Q: What does r2SCAN meta-GGA give for hexagonal MnNiGa (space group P6_3/mmc)?
A: The calculated band-gap energy is 0.00 eV.

Task: estimate the r²SCAN+rVV10 result for Li2Se (lithium selenide) (space group P4_2/mnm).
Answer: atomic volume 20.8 Å3/atom
In the lab, Li2Se (Fm-3m) shows a volume of 18.05 Å³/atom (diffraction).

Q: What does r2SCAN meta-GGA give for LiSbO3 (space group C2/m)?
A: The electronic dielectric constant is 3.26, the lowest zone-centre optical mode frequency is 143 cm-1, the top of the phonon spectrum at Γ with the LO–TO correction applied is 734 cm-1, the wavenumber of the lowest infrared-active vibration is 263 cm-1 and the Δn(0) is 0.77.

Task: estimate the DFT (PBEsol) result for LuZr3S6 (lutetium zirconium sulfide) (space group C2/m) (wavelength: 633, thickness: 200).
Answer: b* component in CIE L*a*b* color space -4, chroma √(a*² + b*²) 4, planar-surface α_s 58 %, visible light transmittance of a film 200 nm thick 0.0 %, spectral width of the hyperbolic region 0.38 eV and reflectance difference between polarizations at 633 nm 9 points